DFT results

Formula & Symmetry & Case & experimental value & Method & Remark & Result \\
\hline
monoclinic InSe & - & sheet, N = 2 layers & - & DFT-LDA & - & cleavage energy Ecl 0.4 J/m² \\
Sc₃GaO₆ & #146 & - & - & GGA-PBEsol & - & ΔE_mix vs. R3̄ Ga₂O₃ and R3̄ Sc₂O₃ 16.95 meV per atom \\
InAlO3 & R32 & Cd substituting for Al, 25% Cd & - & HSE & - & theoretical maximum bandgap in the neighbourhood of the Fermi energy 2.980 eV; theoretical highest occupied to lowest unoccupied eigenvalue gap 0.000 eV; total spin moment ms of the cell 1 μB; highest spin moment of any atom 0.148 μB \\
Sc₂AlGaO₆ & #146 & - & - & DFT-LDA & doubtful: it includes the strain energy of another functional's geometry & ΔE_mix vs. R32 ScAlO₃ and R32 ScGaO₃ -2.947 meV per atom \\
TiAl & #47 & (110)-oriented surface, 4.7 Å thick film & - & GGA-PBEsol & - & average nearest-neighbor distance ⟨dNN⟩ 2.678 Å; separation of the film's two opposite outermost atomic planes 2.567 Å; minimum interatomic distance 2.622 Å \\
Nb₄NiSn & #124 & - & - & SevenNet-0 (machine-learned potential) & - & mean atomic volume 18 Å³ per atom \\
argutite (GeO₂) & - & (001)-oriented surface, 5.8 Å thick film & - & r²SCAN & - & surface formation energy 1.3 J/m² \\
Cd3ZnS4 & P-42m & neutral Cd vacancy (site 2 of 2), under -0.5% of biaxial strain in the (001) plane, 32-atom cell, from the pure elements & - & GGA-PBE & doubtful: it includes the strain energy of another functional's geometry & formation energy 3.4 eV \\
wurtzite MgO & #186 & - & MgO (Fm-3m): volume = 9.28 Å³/atom (77 K, diffraction) & r²SCAN & - & mean atomic volume 12 Å³ per atom \\
NiSi & Pmmn & (100) surface, 10.4 Å film & - & GGA-PBEsol & - & average nearest-neighbor distance ⟨dNN⟩ 2.309 Å; separation of the film's two opposite outermost atomic planes 8.827 Å; minimum interatomic distance 2.241 Å \\
ZnI2 & P-3m1 & - & - & DFT-LDA & - & mean atomic volume 28 Å³ per atom \\
In5AlP6 & Pmm2 & - & - & PET-OMat-S (machine-learned potential) & - & polycrystalline shear modulus in the Voigt-Reuss-Hill approximation 33.46 GPa; Hill Young's modulus EH 85.09 GPa; Poisson's ratio (Voigt–Reuss–Hill average) 0.272; Vickers hardness predicted by an empirical model 5.053 GPa; aggregate compressional wave velocity VP 4.986 km s⁻¹; transverse sound velocity vt of the polycrystalline aggregate 2.792 km s⁻¹ \\